{"formula": "CuPSe", "sg": "Pnma", "xc": "rVV10", "electronic density of states near the Fermi level (within about 0.4 eV) [states/eV per atom]": 0.206}
{"formula": "rhombohedral CdNS3", "sg": "R-3", "xc": "r²SCAN+D3(BJ)", "electronic density of states near the Fermi level (within about 0.4 eV) [states/eV per atom]": 0.164, "highest Gamma-point phonon wavenumber of the calculated cell [1/cm]": 795.1}
{"formula": "Fe6Al3VSi2", "sg": "Cmmm", "xc": "OFR2", "electronic density of states near the Fermi level (within about 0.4 eV) [states/eV per atom]": 0.730}
{"formula": "cubic ZrCo4Cu", "sg": "F-43m", "xc": "PBEsol", "electronic density of states near the Fermi level (within about 0.4 eV) [states/eV per atom]": 1.222, "degree of spin polarisation around E_F [%]": -56.16, "Hill shear modulus [GPa]": 70.69, "Hill-averaged Young's modulus [GPa]": 188.3, "elastic stiffness constant C11 [GPa]": 267.5, "elastic stiffness constant C12 [GPa]": 146.1}
{"formula": "monoclinic Mg4Pt3AuGa2", "sg": "C2", "xc": "PBEsol", "electronic density of states near the Fermi level (within about 0.4 eV) [states/eV per atom]": 0.314, "Hill shear modulus [GPa]": 43.47, "Hill-averaged Young's modulus [GPa]": 114.6, "highest Gamma-point phonon wavenumber of the calculated cell [1/cm]": 293.1, "ΔE_mix vs. Immm Mg2Pt2Ga and Immm Mg2Au2Ga [meV/atom]": -6.032, "Voigt-Reuss-Hill Poisson ratio ν_VRH": 0.318}
{"formula": "hexagonal TiAlB4", "sg": "P6/mmm", "case": "1 + 1 superlattice", "xc": "r2SCAN", "electronic density of states near the Fermi level (within about 0.4 eV) [states/eV per atom]": 0.228, "direction-averaged Drude plasma frequency [eV]": 5.324, "ħω_p,ab [eV]": 5.120, "intraband plasma energy for polarisation parallel to the c axis [eV]": 5.709, "orientationally averaged ρλ figure of merit [10⁻¹⁶ Ω m²]": 10.95, "bulk resistivity × MFP, basal plane [10⁻¹⁶ Ω m²]": 11.91}
{"formula": "Ruddlesden-Popper Sr3Fe2O6", "case": "+1.5% shear strain between [001] and [110]", "xc": "WC", "remark": "not the ground state", "electronic density of states near the Fermi level (within about 0.4 eV) [states/eV per atom]": 0.372, "degree of spin polarisation around E_F [%]": -70.05, "maximum local spin moment [μB]": 3.538}
{"formula": "trigonal Al3N2As", "sg": "P3m1", "case": "on the lattice of Al3N2P", "xc": "revTPSS", "electronic density of states near the Fermi level (within about 0.4 eV) [states/eV per atom]": 0.160}
{"formula": "tetragonal RuAsO4", "sg": "I41md", "xc": "vdW-DF-C09", "electronic density of states near the Fermi level (within about 0.4 eV) [states/eV per atom]": 0.393}
{"formula": "orthorhombic Ba2PdCuP2", "sg": "Amm2", "xc": "r2SCAN", "remark": "doubtful", "electronic density of states near the Fermi level (within about 0.4 eV) [states/eV per atom]": 0.286}
{"formula": "Mg4Cu4Sn3Sb", "sg": "P-43m", "xc": "PBEsol", "electronic density of states near the Fermi level (within about 0.4 eV) [states/eV per atom]": 0.262, "Hill shear modulus [GPa]": 39.25, "Hill-averaged Young's modulus [GPa]": 99.93, "highest Gamma-point phonon wavenumber of the calculated cell [1/cm]": 244.9, "Voigt-Reuss-Hill Poisson ratio ν_VRH": 0.273, "polycrystalline longitudinal sound velocity [km s⁻¹]": 4.609}
{"formula": "monoclinic AuAg4In", "sg": "P2/m", "xc": "HSE03", "electronic density of states near the Fermi level (within about 0.4 eV) [states/eV per atom]": 0.281}
{"formula": "SnPbGe2Te6", "sg": "P312", "xc": "r²SCAN+rVV10", "electronic density of states near the Fermi level (within about 0.4 eV) [states/eV per atom]": 0.304, "highest Gamma-point phonon wavenumber of the calculated cell [1/cm]": 271.8}
{"formula": "orthorhombic Ca4InGa5Si2", "sg": "Imm2", "xc": "r²SCAN+D3(BJ)-ATM", "electronic density of states near the Fermi level (within about 0.4 eV) [states/eV per atom]": 0.342}
{"formula": "WRu3AlGa", "sg": "I4/mmm", "xc": "optB88-vdW", "electronic density of states near the Fermi level (within about 0.4 eV) [states/eV per atom]": 0.547}
{"formula": "tetragonal ZrMo2N3", "sg": "P4/nmm", "xc": "r²SCAN+SOC", "electronic density of states near the Fermi level (within about 0.4 eV) [states/eV per atom]": 0.516}
{"formula": "AlB2-type MnB2", "xc": "LDA", "electronic density of states near the Fermi level (within about 0.4 eV) [states/eV per atom]": 0.326, "maximum local spin moment [μB]": 2.181, "observed": "ordered moment 2.6 μB (powder, for Mn, neutron diffraction)"}
{"formula": "MnFe2Al3", "sg": "Cmmm", "xc": "LDA", "electronic density of states near the Fermi level (within about 0.4 eV) [states/eV per atom]": 0.847, "maximum local spin moment [μB]": 2.305}
{"formula": "tetragonal Y6Zn2AlIn3", "sg": "I4mm", "xc": "SG4", "electronic density of states near the Fermi level (within about 0.4 eV) [states/eV per atom]": 0.598, "ΔE_mix vs. P4/mmm Y3ZnAl2 and P4/mmm Y3ZnIn2 [meV/atom]": 5.162}
{"formula": "orthorhombic Nb3W2", "sg": "Fmmm", "xc": "LDA", "electronic density of states near the Fermi level (within about 0.4 eV) [states/eV per atom]": 0.883}
{"formula": "rock salt TiC", "sg": "Fm-3m", "xc": "SCAN", "electronic density of states near the Fermi level (within about 0.4 eV) [states/eV per atom]": 0.141}
{"formula": "tetragonal Mg3Cd3Pt4Au2", "sg": "I4/mmm", "xc": "r²SCAN+SOC", "electronic density of states near the Fermi level (within about 0.4 eV) [states/eV per atom]": 0.276}
{"formula": "ZrSc2Pt3Pd3In3", "sg": "Imm2", "case": "+1% biaxial strain in the (100) plane", "xc": "HSE06", "electronic density of states near the Fermi level (within about 0.4 eV) [states/eV per atom]": 0.406, "strain energy [meV/atom]": 2.443, "⟨σ_∥⟩ (tension positive) [GPa]": 2.160}
{"formula": "rhombohedral MnRh2In", "sg": "R-3m", "xc": "HSE06", "electronic density of states near the Fermi level (within about 0.4 eV) [states/eV per atom]": 0.325, "maximum local spin moment [μB]": 4.401}